formula	space group	case	experiment	functional	result
LaGa2N3	P-3m1	-	-	PBEsol	elastic stiffness c44 56.07 GPa
Ni7Al2Sn2	P-6m2	-	-	PET-OMat-S (machine-learned potential)	elastic stiffness c44 21.16 GPa
CoAg2Cu	P-6m2, #187	-	-	PET-OMat-S (machine-learned potential)	elastic stiffness c44 31.05 GPa; isotropic Poisson ratio (VRH) 0.360; polycrystalline longitudinal sound velocity 4.173 km s⁻¹; polycrystalline transverse sound velocity 1.950 km s⁻¹; Debye temperature (elastic) 266.6 K
ZnRuP2	R3m, #160	-	-	PET-MAD-S 1.6 (machine-learned potential)	elastic stiffness c44 2.01 GPa; isotropic Poisson ratio (VRH) 0.467
Li6FePb2	P-62m, #189	-	-	MACE-MPA-0 (machine-learned potential)	elastic stiffness c44 2.09 GPa; isotropic Poisson ratio (VRH) 0.346
AuIn2Sn2	I4/mmm, #139	-	-	PET-OMAD-S (machine-learned potential)	elastic stiffness c44 15.73 GPa
GaScO3	R32	-	-	SevenNet-0 (machine-learned potential)	elastic stiffness c44 70.80 GPa; isotropic Poisson ratio (VRH) 0.323; polycrystalline longitudinal sound velocity 7.710 km s⁻¹; polycrystalline transverse sound velocity 3.944 km s⁻¹; Debye temperature (elastic) 591.5 K
PtCd2	Fm-3m, #225	-	-	PBEsol	elastic stiffness c44 15.91 GPa
WN	P-6m2, #187	in the unit cell of NbN	-	PET-OMat-S (machine-learned potential)	elastic stiffness c44 46.25 GPa
AlPO4	I-4, #82	-	AlPO4 (α-quartz type, P3121): Poisson's ratio = 0.09 (298 K, Hill average from single-crystal constants, ultrasonic pulse), longitudinal speed of sound = 5.29 km/s (298 K, Hill average from single-crystal constants, ultrasonic pulse), transverse speed of sound = 3.55 km/s (298 K, Hill average from single-crystal constants, ultrasonic pulse), Debye temperature = 492.5 K (298 K, from elastic constants, ultrasonic pulse)	MACE-MPA-0 (machine-learned potential)	elastic stiffness c44 17.51 GPa; isotropic Poisson ratio (VRH) 0.116; polycrystalline longitudinal sound velocity 5.131 km s⁻¹; polycrystalline transverse sound velocity 3.381 km s⁻¹; Debye temperature (elastic) 433.9 K
half-Heusler HfNiSi	-	-	-	r2SCAN	elastic stiffness c44 98.38 GPa; isotropic Poisson ratio (VRH) 0.254; polycrystalline longitudinal sound velocity 5.667 km s⁻¹; polycrystalline transverse sound velocity 3.253 km s⁻¹; Debye temperature (elastic) 429.0 K
In2GaSb3	P3m1, #156	-	-	r2SCAN	elastic stiffness c44 21.64 GPa; isotropic Poisson ratio (VRH) 0.275; HV (empirical estimate) 3.615 GPa; polycrystalline longitudinal sound velocity 3.730 km s⁻¹; polycrystalline transverse sound velocity 2.077 km s⁻¹; Debye temperature (elastic) 214.4 K
MgAuSn	F-43m, #216	in the unit cell of MgCuSn	-	PBE+D3(BJ)	elastic stiffness c44 43.39 GPa; isotropic Poisson ratio (VRH) 0.370; polycrystalline longitudinal sound velocity 4.383 km s⁻¹; polycrystalline transverse sound velocity 1.990 km s⁻¹; Debye temperature (elastic) 246.4 K
CuPt-ordered InGaAs2	R3m, #160	-	-	LDA	elastic stiffness c44 30.16 GPa; isotropic Poisson ratio (VRH) 0.278; HV (empirical estimate) 5.060 GPa; polycrystalline longitudinal sound velocity 4.447 km s⁻¹; polycrystalline transverse sound velocity 2.465 km s⁻¹; Debye temperature (elastic) 278.9 K
IrCu	P63/mmc, #194	-	-	SevenNet-l3i5 (machine-learned potential)	elastic stiffness c44 45.56 GPa; isotropic Poisson ratio (VRH) 0.360; polycrystalline longitudinal sound velocity 4.639 km s⁻¹; polycrystalline transverse sound velocity 2.168 km s⁻¹; Debye temperature (elastic) 304.1 K
Pt	Fm-3m, #225	-	C44 = 76 GPa (fcc), Poisson's ratio = 0.38 (fcc), longitudinal speed of sound = 3.96 km/s (298 K), transverse speed of sound = 1730 m/s (293 K), Debye temperature = 234 K (bulk value, not surface)	PBE	elastic stiffness c44 73.73 GPa; isotropic Poisson ratio (VRH) 0.394; polycrystalline longitudinal sound velocity 4.005 km s⁻¹; polycrystalline transverse sound velocity 1.679 km s⁻¹; Debye temperature (elastic) 226.4 K
Zr5Sn3	P63/mcm	-	-	PET-OMat-S (machine-learned potential)	elastic stiffness c44 43.40 GPa; isotropic Poisson ratio (VRH) 0.292; polycrystalline longitudinal sound velocity 4.719 km s⁻¹; polycrystalline transverse sound velocity 2.556 km s⁻¹; Debye temperature (elastic) 299.1 K
wurtzite GaN	P63mc, #186	-	C44 = 100.1 GPa (wurtzite, 0 K, through-thickness acoustic resonance), Poisson's ratio = 0.18 (single crystal, 298 K), microindentation hardness = 10.2 GPa (wurtzite), longitudinal speed of sound = 7.8 km/s (from the single-crystal elastic constants), transverse speed of sound = 4.44 km/s (from the single-crystal elastic constants), Debye temperature = 653 K (single crystal, from elastic constants, average of measured single-crystal elastic constants)	PET-OMat-S (machine-learned potential)	elastic stiffness c44 101.4 GPa; isotropic Poisson ratio (VRH) 0.222; HV (empirical estimate) 17.60 GPa; polycrystalline longitudinal sound velocity 7.429 km s⁻¹; polycrystalline transverse sound velocity 4.440 km s⁻¹; Debye temperature (elastic) 643.3 K
InGa3P4	P3m1, #156	-	-	PET-OMat-S (machine-learned potential)	elastic stiffness c44 35.44 GPa; isotropic Poisson ratio (VRH) 0.250; HV (empirical estimate) 6.271 GPa; polycrystalline longitudinal sound velocity 5.458 km s⁻¹; polycrystalline transverse sound velocity 3.152 km s⁻¹; Debye temperature (elastic) 370.5 K
Co2Ni2Al3	R-3m	-	-	PET-OMat-S (machine-learned potential)	elastic stiffness c44 72.51 GPa; isotropic Poisson ratio (VRH) 0.304; polycrystalline longitudinal sound velocity 6.069 km s⁻¹; polycrystalline transverse sound velocity 3.223 km s⁻¹; Debye temperature (elastic) 463.4 K
KLuSn2O6	P4/mmm	-	-	MACE-MPA-0 (machine-learned potential)	elastic stiffness c44 69.85 GPa
InScO3	R32	-	-	MACE-MPA-0+D3(BJ) (machine-learned potential)	elastic stiffness c44 70.75 GPa; isotropic Poisson ratio (VRH) 0.316; polycrystalline longitudinal sound velocity 6.832 km s⁻¹; polycrystalline transverse sound velocity 3.545 km s⁻¹; Debye temperature (elastic) 510.2 K
Zr10Ge7	P-31m	-	-	PET-OMat-S (machine-learned potential)	elastic stiffness c44 57.27 GPa; isotropic Poisson ratio (VRH) 0.260; polycrystalline longitudinal sound velocity 5.368 km s⁻¹; polycrystalline transverse sound velocity 3.059 km s⁻¹; Debye temperature (elastic) 375.1 K
CaPbAl4Te8	P422	-	-	PET-MAD-S 1.6 (machine-learned potential)	elastic stiffness c44 14.76 GPa; isotropic Poisson ratio (VRH) 0.294